## rhombohedral BaP₂Th in R3̄m, no. 166
r²SCAN results
shear modulus: 41 GPa
Young's modulus: 101 GPa

## Ba2Gd5Bi2Te5 in I4/mmm
r²SCAN results
shear modulus: 27 GPa
Young's modulus: 68 GPa

## rhombohedral Ni₁₃Pt₃Sc₆Si₇ in R3m, no. 160
r²SCAN results
shear modulus: 87 GPa
Young's modulus: 225 GPa

## tetragonal AlCo₂Fe in P4/mmm, no. 123
r²SCAN results
shear modulus: 120 GPa
Young's modulus: 300 GPa

## RbGaS2 in C2/c
r²SCAN+rVV10 results
shear modulus: 18 GPa
Young's modulus: 45 GPa

## Ba9Pd6O2 in R3
r²SCAN results
shear modulus: 13 GPa
Young's modulus: 35 GPa

## Cs3(CO3)Cl in R-3c
r²SCAN+rVV10 results
shear modulus: 9 GPa
Young's modulus: 23 GPa

## tetragonal FeMn₂Pt₅ in P4/mmm, no. 123
r²SCAN results
shear modulus: 88 GPa
Young's modulus: 232 GPa

## brannerite-type MnO₆V₂
r²SCAN+U results
shear modulus: 46 GPa
Young's modulus: 115 GPa

## orthorhombic Co₄Mg₃MnNi in Imma, no. 74
r²SCAN results
shear modulus: 54 GPa
Young's modulus: 140 GPa

## tetragonal Cd₈GdHg₂₂LiS₃₂ in P4̄2m, no. 111
r²SCAN+rVV10 results
shear modulus: 13 GPa
Young's modulus: 36 GPa

## tetragonal NiO₁₀Ti₄ in I4₁/a, no. 88
r²SCAN results
shear modulus: 68 GPa
Young's modulus: 182 GPa

## rhombohedral Ni₂₃Y₆ in R3m, no. 160
r²SCAN results
shear modulus: 61 GPa
Young's modulus: 160 GPa

## Sr3Th6Sn2Bi3Sb4 in P31m
r²SCAN+rVV10 results
shear modulus: 33 GPa
Young's modulus: 83 GPa

## Fr3SbTe3 in P213
r²SCAN+D4 results
shear modulus: 4 GPa
Young's modulus: 11 GPa

## W3SeS5 in Cc
r²SCAN+rVV10 results
shear modulus: 42 GPa
Young's modulus: 101 GPa

## orthorhombic CuO₂Pd in Pmmm, no. 47
r²SCAN results
shear modulus: 37 GPa
Young's modulus: 103 GPa

## tetragonal Nb₃O₁₀V in P4̄, no. 81
r²SCAN results
shear modulus: 43 GPa
Young's modulus: 95 GPa

## trigonal BeP₄Sr₂Zn₃ in P3̄m1, no. 164
r²SCAN results
shear modulus: 49 GPa
Young's modulus: 119 GPa

## cubic Ag₆CaO₈ in Pm3̄, no. 200
r²SCAN results
shear modulus: 21 GPa
Young's modulus: 59 GPa

## tetragonal NiRh₃ in I4/mmm, no. 139
r²SCAN results
shear modulus: 132 GPa
Young's modulus: 339 GPa

## orthorhombic LuNiSn in Pnma, no. 62
r²SCAN results
shear modulus: 47 GPa
Young's modulus: 122 GPa

## triclinic MgO₁₁P₄ in P1̄, no. 2
r²SCAN+rVV10 results
shear modulus: 30 GPa
Young's modulus: 69 GPa

## tetragonal In₄Mg₂Zr in I4/mmm, no. 139
r²SCAN+rVV10 results
shear modulus: 40 GPa
Young's modulus: 98 GPa

## MgBe3Po2Te2 in P-4m2
r²SCAN+rVV10 results
shear modulus: 27 GPa
Young's modulus: 68 GPa

## monoclinic Sb₂Te₃ in C2/m, no. 12
r²SCAN+D4 results
shear modulus: 16 GPa
Young's modulus: 40 GPa
measured: Sb2Te3 (R-3m): shear modulus = 18 GPa (polycrystal, 300 K, resonant ultrasound), Young's modulus = 45 GPa (polycrystal, 300 K, resonant ultrasound)

## La2Pd2Al in Immm
r²SCAN results
shear modulus: 25 GPa
Young's modulus: 69 GPa

## tetragonal AsS₂SiYZr in P4/nmm, no. 129
r²SCAN results
shear modulus: 69 GPa
Young's modulus: 170 GPa

## Ca2HfRh4Al in I4/mmm
r²SCAN results
shear modulus: 46 GPa
Young's modulus: 123 GPa

## tetragonal N₅Nb₄ in I4̄m2, no. 119
r²SCAN results
shear modulus: 199 GPa
Young's modulus: 496 GPa

## cubic IrTa₃ in Pm3̄n, no. 223
PBEsol results
shear modulus: 133 GPa
Young's modulus: 341 GPa

## orthorhombic Ge₂PSi₉Zr₆ in Cmcm, no. 63
r²SCAN results
shear modulus: 88 GPa
Young's modulus: 215 GPa